CaIn2CdCl6 (R3) | PET-OMAD-S (machine-learned potential) | volume 28 Å^3/atom
CrMoN2 (P4/mmm, #123), under 3 GPa pressure | DFT-HSE06 (remark: doubtful) | theoretical energy band gap 0.0 eV
Zr2C (P-3m1) | HSEsol | theoretical energy band gap 0.0 eV
B6NbV (Cm, #8) | DFT-HSE06 | θ_D from the mean sound velocity 1116 K
AuHfMn (I4mm, #107) | PET-OMat-S (machine-learned potential) (remark: not the ground state) | formation energy per atom -0.3 eV/atom
C4H8N2S2 (C2/c, #15), under 2 GPa pressure | HISS | CBM effective mass 1.15 mₑ
MoWS2Te2 (P-6m2) | rev-vdW-DF2 (remark: doubtful: the gap is so narrow that the bands may be crossed or inverted) | theoretical energy band gap 0.0 eV
HfMn4W (P-3m1, #164) | BLYP | volume 14 Å^3/atom
MgPbSSe (R3m), +1.2% uniaxial strain along [0001] | GLLB-SC | theoretical smallest valence-to-conduction band gap at the same k-point 2.164 eV
Ge6SnTe8 (R-3, #148) | rev-vdW-DF2 | formation energy per atom 0.0 eV/atom
MgSe3Sn2 (C2/m, #12), chemically ordered, C2/m | DFT-r2SCAN | volume 25 Å^3/atom
GeO4Ti (I-4m2, #119) | DFT-PBEsol | formation energy per atom -2.4 eV/atom
Pb3Si3Sn2 (Amm2, #38), under biaxial strain of +1.5% in the (001) plane, other dimensions fixed | DFT-r2SCAN | E(ε) − E(0) 4.361 meV per atom | mean biaxial stress (tension positive) 1.452 GPa
ZnCu2Ag (P4/mmm) | DFT-HSE06 | B_0 108 GPa
ZnAs2Te (R3m), +1% biaxial strain in the (0001) plane, other dimensions held | HSE06+D3 | mean nearest-neighbour distance 2.536 Å | minimum first-shell distance around As 2.473 Å | maximum distance from As to its first-shell neighbors 2.595 Å
beta-InSe, +2% uniaxial deformation along [0001] | evGW@r²SCAN | theoretical energy band gap 1.7 eV [observed: unstrained InSe (P63/mmc): band gap 1.34 eV (12 K, photoluminescence)]
BaLu2O4 (Fd-3m, #227) | DFT-PBEsol | volume 17 Å^3/atom
Mg4Se5Sn (R-3m, #166) | DFT-PBEsol | CBM effective mass 0.27 mₑ
BiInPd3Sn3 (Pmm2, #25), under 4.5 GPa pressure | MACE-MPA-0 (machine-learned potential) | volume 21 Å^3/atom
AlMn (Pm-3m, #221) | r²SCAN-L | volume 13 Å^3/atom
ZrMo2SiC4 (P3m1) | DFT-PBEsol | volume 13 Å^3/atom
Ga4La2ScY (P4/mmm, #123) | PET-OMAD-S (machine-learned potential) (remark: without LO-TO splitting) | highest-frequency Γ mode without LO–TO splitting 205 1/cm
Ir3Fe3Cu2 (Cmmm) | DFT-r2SCAN | volume 13 Å^3/atom
Te (Pm-3m, #221) | DFT-r2SCAN | volume 32 Å^3/atom [observed: Te (P3121): volume 34.00 Å³/atom (diffraction)]